Calculated properties

PET-OMat-S (machine-learned potential) run on Co4In3Ge in P4/mmm, tetragonal, at 10 GPa finished: V/N = 13.6 Å^3/atom
MACE-MPA-0 (machine-learned potential) run on TiWRu3Co3 in P-4m2, tetragonal, +2% biaxial strain in the (100) plane finished: V/N = 13.3 Å^3/atom
DFT-PBEsol run on TaTiW4 in C2/m, monoclinic finished: V/N = 15.9 Å^3/atom
DFT (LDA) run on Ni2SiGe in Fm-3m, cubic, at 8 GPa finished: V/N = 11.1 Å^3/atom
DFT-PBEsol run on Ag2TiS2Te in Cmc21, orthorhombic finished: V/N = 24.1 Å^3/atom
MACE-MPA-0 (machine-learned potential) run on Mg3WN4 in I-42m finished: V/N = 13.3 Å^3/atom
DFT-PBEsol run on Ba3LiMg4 in P4/mmm finished: V/N = 34.6 Å^3/atom
DFT (LDA) run on TlCrF6 in R-3, rhombohedral finished: V/N = 12.4 Å^3/atom
HISS run on CaCuO2 in Cmmm, orthorhombic finished: V/N = 11.6 Å^3/atom
r2SCAN+D4 run on CsRbBrI in P4/mmm, tetragonal, -3% uniaxial strain along [100] finished: V/N = 50.0 Å^3/atom
DFT-PBEsol run on Cr3B4 in Immm, orthorhombic, -0.8% uniaxial strain along [001] finished: V/N = 7.7 Å^3/atom; vs measured: unstrained Cr3B4 (Immm): volume = 8.20 Å³/atom (diffraction)
DFT-PBEsol run on ReNi7 in Fm-3m, cubic finished: V/N = 10.9 Å^3/atom
DFT-PBEsol run on Zr2N2O in C2/m, monoclinic finished: V/N = 11.9 Å^3/atom
DFT-PBEsol run on In3B2P5 in R-3m finished: V/N = 18.4 Å^3/atom
SevenNet-l3i5+D3(BJ) (machine-learned potential) run on In2GaSe2S in P3m1, trigonal finished: V/N = 26.9 Å^3/atom
rSCAN run on TiIrGa in P63/mmc, hexagonal finished: V/N = 14.7 Å^3/atom
N12 run on In2Ga5PSb6 in R3m, rhombohedral, +1.2% uniaxial strain along [0001] finished: V/N = 29.2 Å^3/atom
DFT-HSE06 run on Th4N2Bi2SO in C222, orthorhombic, +0.5% biaxial strain in the (100) plane finished: V/N = 23.4 Å^3/atom
DFT-r2SCAN run on KLaSiSe2S2 in P21, monoclinic finished: V/N = 28.2 Å^3/atom
DFT-PBEsol run on In2Al5P6As in R3m, rhombohedral finished: V/N = 22.1 Å^3/atom
rev-vdW-DF2 run on ZrTiSe2H2Br2 in R3m, -2.25% biaxial strain in the (0001) plane finished: V/N = 17.3 Å^3/atom
vdW-DF-cx run on AgCu in R-3m, +0.75% uniaxial strain along [0001] finished: V/N = 14.4 Å^3/atom
r2SCAN-L run on Au3InSn2 in P6/mmm, hexagonal finished: V/N = 24.8 Å^3/atom
HSE06+D3 run on C16H10ZnN4O2 in P-1, triclinic finished: V/N = 10.0 Å^3/atom
DFT-PBEsol run on Ti3Ni2Zn in P4/mmm, tetragonal finished: V/N = 13.7 Å^3/atom
PET-OMat-S+D3(BJ) (machine-learned potential) run on Sr2BiSbO4BrCl in Pm, monoclinic, at 8 GPa finished: V/N = 19.0 Å^3/atom
vdW-DF2 run on IrSi2 in Fm-3m, cubic finished: V/N = 16.9 Å^3/atom
rVV10 run on Mn3Sn in P63/mmc, hexagonal finished: V/N = 14.0 Å^3/atom
mBEEF run on antiperovskite Sc3InN finished: V/N = 17.9 Å^3/atom; vs measured: volume = 17.60 Å³/atom (diffraction)
DFT-PBEsol run on BaPbHfNbO6 in P4/nmm, tetragonal finished: V/N = 13.7 Å^3/atom
SCAN+rVV10 run on germanium in Im-3m, cubic finished: V/N = 18.3 Å^3/atom; vs measured: Ge (Fd-3m): volume = 22.63 Å³/atom (diffraction)
DFT-PBEsol run on tantalum monophosphide in Cmcm, orthorhombic, +1% biaxial strain in the (001) plane finished: V/N = 15.1 Å^3/atom